Rh2O3(II)-type Fe<sub>2</sub>O<sub>3</sub> (space group Pbcn, #60), Ni<sub>Fe</sub> center, substituted fraction x = 1/16 by r2SCANh (remark: doubtful: the run may have ended in a false, metastable or unconverged electronic or spin state) -> calculated maximum bandgap in the neighbourhood of the Fermi energy 1.198 eV, calculated energy gap between occupied and unoccupied states 1.198 eV, net spin magnetic moment per cell 52 μB, largest local magnetic moment (spin contribution) 4.105 μB [measured: Fe2O3 (α): band gap 2.2 eV (n-type)]
As1 Cu1 Na2 (space group Cmcm, #63), neutral Va<sub>Cu</sub> center, simulation box of 32 atoms by DD-RSH-CAM (remark: doubtful: a missing or small moment may come from starting with too little spin, or none) -> calculated maximum bandgap in the neighbourhood of the Fermi energy 0.965 eV, net spin magnetic moment per cell 0.000 μB, largest local magnetic moment (spin contribution) 0.000 μB
S7 Se1 Sn3 Ti1 (space group R3m, #160) by MGGAC -> calculated maximum bandgap in the neighbourhood of the Fermi energy 1.128 eV, calculated energy gap between occupied and unoccupied states 1.128 eV
BaMgLa2O5 (space group Immm), neutral Ba vacancy, 45-atom cell by HSE06 hybrid DFT -> calculated maximum bandgap in the neighbourhood of the Fermi energy 3.938 eV, net spin magnetic moment per cell 2 μB, largest local magnetic moment (spin contribution) 0.160 μB
Mg1 O1, Ni<sub>Mg</sub> center, substituted fraction x = 1/27 by HSE06 hybrid DFT -> calculated maximum bandgap in the neighbourhood of the Fermi energy 5.569 eV, calculated energy gap between occupied and unoccupied states 5.569 eV, net spin magnetic moment per cell 2 μB, largest local magnetic moment (spin contribution) 1.699 μB [measured: undoped Mg1 O1 (Fm-3m): band gap 7.8 eV (direct)]
chalcopyrite MgSiAs2 (space group I-42d) by r2SCAN+rVV10 -> calculated maximum bandgap in the neighbourhood of the Fermi energy 1.447 eV, calculated energy gap between occupied and unoccupied states 1.447 eV [measured: band gap 1.83 eV]
Mn1 S4 Sc2 (space group Fd-3m, #227) by HSE06 hybrid DFT (remark: not the ground state) -> calculated maximum bandgap in the neighbourhood of the Fermi energy 1.879 eV, calculated energy gap between occupied and unoccupied states 1.879 eV, largest local magnetic moment (spin contribution) 4.460 μB [measured: ordered moment 5.27 μB (cubic spinel, single crystal, for Mn, 1.38 K, single-crystal neutron diffraction refinement)]
Pb3 S1 Se1 Te1 (space group P3m1, #156), neutral Va<sub>Te</sub> center (site 2 of 2), simulation box of 36 atoms by HSE06 hybrid DFT -> calculated maximum bandgap in the neighbourhood of the Fermi energy 0.745 eV, calculated energy gap between occupied and unoccupied states 0.745 eV
B-type Y<sub>2</sub>O<sub>3</sub>, Cd<sub>Y</sub> center (site 1 of 3), substituted fraction x = 1/18 by AM05 -> calculated maximum bandgap in the neighbourhood of the Fermi energy 4.003 eV, calculated energy gap between occupied and unoccupied states 0.000 eV [measured: undoped Y2O3 (Ia-3): band gap 5.6 eV (approximate value)]
monoclinic WO<sub>3</sub> (space group P2<sub>1</sub>/c, #14), Y<sub>W</sub> center (site 2 of 2), substituted fraction x = 1/8 by r2SCAN meta-GGA -> calculated maximum bandgap in the neighbourhood of the Fermi energy 1.198 eV, calculated energy gap between occupied and unoccupied states 0.720 eV [measured: WO3 (P21/c): band gap 2.8 eV (n-type)]
K2HgSeTe (space group P21/m), S substituting for Se, 1 in 6 by GGA-PBEsol -> calculated maximum bandgap in the neighbourhood of the Fermi energy 0.742 eV, calculated energy gap between occupied and unoccupied states 0.742 eV
cubic CaSiO3 perovskite (space group Pm-3m), Ir substituting for Ca, 1 in 7 by DD-RSH-CAM (remark: doubtful) -> calculated maximum bandgap in the neighbourhood of the Fermi energy 5.017 eV
Mg3 Se4 Te4 Zn5 (space group Pm, #6), neutral Va<sub>Te</sub> center (site 1 of 4), simulation box of 32 atoms by GW (G₀W₀@PBEsol) -> calculated maximum bandgap in the neighbourhood of the Fermi energy 1.917 eV, calculated energy gap between occupied and unoccupied states 1.917 eV
RbAsO2 (space group Pbcm), neutral Rb vacancy, 32-atom cell by r2SCAN meta-GGA -> calculated maximum bandgap in the neighbourhood of the Fermi energy 4.099 eV, calculated energy gap between occupied and unoccupied states 0.000 eV
cinnabar CdTe by HSE06 hybrid DFT -> calculated maximum bandgap in the neighbourhood of the Fermi energy 0.884 eV, calculated energy gap between occupied and unoccupied states 0.884 eV [measured: CdTe (F-43m): band gap 1.56 eV (0 K)]
Co1 Si1 Ta1 (space group F-43m, #216), Zr<sub>Ta</sub> center, substituted fraction x = 1/8 by HSE06 hybrid DFT -> calculated maximum bandgap in the neighbourhood of the Fermi energy 1.641 eV, calculated energy gap between occupied and unoccupied states 0.000 eV
GdNbO4 (space group C2/c), Au substituting for Nb, 1 in 4 by GGA-PBEsol -> calculated maximum bandgap in the neighbourhood of the Fermi energy 1.383 eV, calculated energy gap between occupied and unoccupied states 1.383 eV [measured: undoped GdNbO4 (monoclinic fergusonite, C2/c): band gap 4.93 eV (powder, UV-vis diffuse reflectance)]
Br1 F1 Sn1 (space group P2<sub>1</sub>/m, #11), O<sub>F</sub> center, substituted fraction x = 1/12 by r2SCAN meta-GGA -> calculated maximum bandgap in the neighbourhood of the Fermi energy 2.506 eV, calculated energy gap between occupied and unoccupied states 0.000 eV
Cl2 La2 Pb1 (space group P-3m1, #164) by r2SCAN+D3(BJ) -> calculated maximum bandgap in the neighbourhood of the Fermi energy 0.643 eV, calculated energy gap between occupied and unoccupied states 0.643 eV
Mn1 Na2 Se4 Sn1 (space group I-4, #82) by DD-r2SCANH -> calculated maximum bandgap in the neighbourhood of the Fermi energy 2.799 eV, calculated energy gap between occupied and unoccupied states 2.799 eV, largest local magnetic moment (spin contribution) 4.510 μB
La2Zr2GeO9 (space group C2/m), P substituting for O (site 3 of 7), 1 in 18 by HSE06 hybrid DFT -> calculated maximum bandgap in the neighbourhood of the Fermi energy 1.431 eV, calculated energy gap between occupied and unoccupied states 1.431 eV, net spin magnetic moment per cell 1 μB, largest local magnetic moment (spin contribution) 0.413 μB
Al2 Ga1 N3 (space group C2/m, #12), neutral Ga<sub>Al</sub> center (site 1 of 2), simulation box of 48 atoms by GGA-PBEsol (remark: doubtful: the cell isn't fully relaxed) -> calculated maximum bandgap in the neighbourhood of the Fermi energy 2.507 eV, calculated energy gap between occupied and unoccupied states 2.507 eV [measured: Al2 Ga1 N3 (alloy, P63mc): band gap 4.87 eV (film, optical transmittance and reflectance)]
2H-WSe<sub>2</sub> (space group P6<sub>3</sub>/mmc, #194), Ni<sub>W</sub> center, substituted fraction x = 1/18 by HSE06+D3(BJ) -> calculated maximum bandgap in the neighbourhood of the Fermi energy 0.276 eV, calculated energy gap between occupied and unoccupied states 0.000 eV, net spin magnetic moment per cell 4 μB, largest local magnetic moment (spin contribution) 1.328 μB [measured: undoped WSe2 (P63/mmc): band gap 1.2 eV (indirect)]
K2 S3 Ti1 (space group C2/c, #15), Bi<sub>Ti</sub> center, substituted fraction x = 1/4 by revPBE0 (remark: doubtful: a missing or small moment may come from starting with too little spin, or none) -> calculated maximum bandgap in the neighbourhood of the Fermi energy 1.734 eV, calculated energy gap between occupied and unoccupied states 0.000 eV, net spin magnetic moment per cell 0.000 μB, largest local magnetic moment (spin contribution) 0.000 μB
Cu1 Fr1 O1 (space group Cmcm, #63), F<sub>O</sub> center, x_F = 12.5% by r2SCAN meta-GGA -> calculated maximum bandgap in the neighbourhood of the Fermi energy 0.641 eV, calculated energy gap between occupied and unoccupied states 0.000 eV
Cu1 O3 Ta1 (space group C2/m, #12), vanadium-for-tantalum substitution (site 1 of 2), x_V = 25% by M08-HX -> calculated maximum bandgap in the neighbourhood of the Fermi energy 5.064 eV, calculated energy gap between occupied and unoccupied states 5.064 eV [measured: undoped Cu1 O3 Ta1 (R-3c): band gap 2.23 eV (powder, diffuse reflectance)]
Cl1 O4 Y3 (space group Cmcm, #63), S<sub>O</sub> center (site 1 of 3), substituted fraction x = 1/16 by r2SCAN+D3(BJ) -> calculated maximum bandgap in the neighbourhood of the Fermi energy 4.315 eV, calculated energy gap between occupied and unoccupied states 4.315 eV
open-framework Si (Si24) (space group Cmcm, #63), Be<sub>Si</sub> center (site 3 of 3), substituted fraction x = 1/36 by r2SCAN+rVV10 -> calculated maximum bandgap in the neighbourhood of the Fermi energy 0.220 eV, calculated energy gap between occupied and unoccupied states 0.000 eV [measured: undoped Si (Si24, orthorhombic, Cmcm): band gap 1.3 eV (direct, approximate value)]
Ba2 N2 Zn1 (space group I4/mmm, #139) by r2SCAN meta-GGA -> calculated maximum bandgap in the neighbourhood of the Fermi energy 0.734 eV, calculated energy gap between occupied and unoccupied states 0.734 eV
Mo1 Se1 Te1, Bi<sub>Te</sub> center in a sheet, substituted fraction x = 1/12 by HSE06 hybrid DFT -> calculated maximum bandgap in the neighbourhood of the Fermi energy 0.865 eV, net spin magnetic moment per cell 1 μB, largest local magnetic moment (spin contribution) 0.433 μB
Ag2 Co1 F7 Sc1 (space group Imma, #74), O<sub>F</sub> center (next to 1 Sc), substituted fraction x = 1/28 by r2SCANh (remark: not the ground state) -> calculated maximum bandgap in the neighbourhood of the Fermi energy 2.299 eV, net spin magnetic moment per cell 13 μB, largest local magnetic moment (spin contribution) 2.871 μB
Ga3 N6 Sc2 Y1 (space group C2/m, #12) by DSH -> calculated maximum bandgap in the neighbourhood of the Fermi energy 2.870 eV, calculated energy gap between occupied and unoccupied states 2.870 eV